Compound & Space group & System & measured & Method & Remark & Formation energy [eV per atom] \\
\hline
hexagonal AmCl$_{3}$ & P6$_{3}$/m, #176 & - & formation enthalpy = -978 kJ/mol (solution calorimetry) & r²SCAN & doubtful: it includes the strain energy of another functional's geometry & -2.29 \\
orthorhombic Sr$_{4}$FePtO$_{8}$ & Cmmm, #65 & - & - & r²SCAN & - & -2.34 \\
cubic Mn$_{3}$Ir & Pm-3m, #221 & - & - & r²SCAN & doubtful & -0.08 \\
orthorhombic In$_{7}$AlP$_{8}$ & Fmm2, #42 & - & - & PET-OMat-S+D3(BJ) (machine-learned potential) & - & -0.24 \\
orthorhombic Pd$_{6}$Au$_{5}$Zn & Immm, #71 & - & - & SCAN+rVV10 & doubtful: it includes the strain energy of another functional's geometry & -0.19 \\
orthorhombic MgAu$_{6}$Zn$_{5}$ & Immm, #71 & - & - & r²SCAN+SOC & doubtful: it includes the strain energy of another functional's geometry & -0.30 \\
HfMoAs & P-62m & - & - & WC & doubtful: it includes the strain energy of another functional's geometry & -0.68 \\
monoclinic TiCoNi$_{4}$Al$_{4}$ & Cm, #8 & - & - & GGA-PBEsol & - & -0.63 \\
rhombohedral KInSbH & R3m, #160 & - & - & LDA & doubtful: it includes the strain energy of another functional's geometry & -0.30 \\
Ag4Ga4Se7S & P1 & - & - & LAK & doubtful: it includes the strain energy of another functional's geometry & -0.60 \\
V12Cr2FeRu & I4/mmm & - & - & WC & - & -0.15 \\
orthorhombic RbAgH$_{2}$Br$_{4}$ & I222, #23 & - & - & LDA & doubtful: it includes the strain energy of another functional's geometry & -0.87 \\
trigonal AgSbGa$_{2}$S$_{5}$ & P3m1, #156 & - & - & PET-OMat-S+D3(BJ) (machine-learned potential) & - & -0.47 \\
Hf2TaTiV4Ge4 & Amm2 & - & - & BEEF-vdW & doubtful: it includes the strain energy of another functional's geometry & -0.51 \\
monoclinic FeBi$_{2}$F$_{8}$ & C2/m, #12 & - & - & GGA-PBEsol & - & -2.25 \\
MgSc3In2 & P4/mmm & - & - & LDA & doubtful: it includes the strain energy of another functional's geometry & -0.37 \\
Fe5Co3 & I4/mmm & - & - & r²SCAN & - & -0.19 \\
orthorhombic PbSbO$_{2}$I & Cmcm, #63 & - & - & HSE06 & - & -1.12 \\
Fe2Rh8Zn2SnPb3 & I4/mmm & - & - & r²SCAN & - & -0.19 \\
orthorhombic Sc$_{3}$Rh & Pnma, #62 & - & - & WC & doubtful: it includes the strain energy of another functional's geometry & -0.54 \\
tetragonal CaFe$_{2}$Si$_{2}$ & I4/mmm, #139 & - & - & GGA-PBEsol & - & -0.51 \\
orthorhombic KAg$_{3}$ZrSe$_{2}$S$_{2}$ & Cmm2, #35 & - & - & MACE-MPA-0+D3(BJ) (machine-learned potential) & - & -0.74 \\
hexagonal PrCd$_{2}$ & P6/mmm, #191 & - & formation enthalpy = -138 kJ/mol (powder, 298 K, solution calorimetry in liquid Sn) & GGA-PBEsol & - & -0.34 \\
Mg6Pd2AlGa & Pmm2 & - & - & optB88-vdW & doubtful: it includes the strain energy of another functional's geometry & -0.39 \\
SrCrMn2F8 & Cmmm & - & - & LDA & not the ground state; doubtful: it includes the strain energy of another functional's geometry & -2.74 \\
cubic Sc$_{2}$Rh$_{6}$B & Fm-3m, #225 & - & - & MS1 & doubtful: it includes the strain energy of another functional's geometry & -0.79 \\
monoclinic PdZrWSe$_{6}$ & Cm, #8 & 2D sheet, 1 layer & - & rev-vdW-DF2 & doubtful: it includes the strain energy of another functional's geometry & -0.53 \\
orthorhombic HfTi$_{5}$NbN$_{7}$ & Imm2, #44 & - & - & PET-OMAD-S (machine-learned potential) & - & -1.84 \\
orthorhombic PbSn$_{2}$Te$_{3}$ & Immm, #71 & - & - & SCAN & doubtful: it includes the strain energy of another functional's geometry & -0.28 \\
La3Ag2NiGaSn2 & Amm2 & - & - & GGA-PBEsol & - & -0.56 \\
monoclinic Ti$_{4}$Co$_{5}$Ir$_{3}$ & Pm, #6 & - & - & MACE-MPA-0 (machine-learned potential) & doubtful: it relaxed to a cell whose proportions differ from the given one's by over 8% & -0.46 \\
tetragonal BaSr$_{8}$Ca$_{4}$ & I4/m, #87 & - & - & SOGGA & doubtful: it includes the strain energy of another functional's geometry & 0.03 \\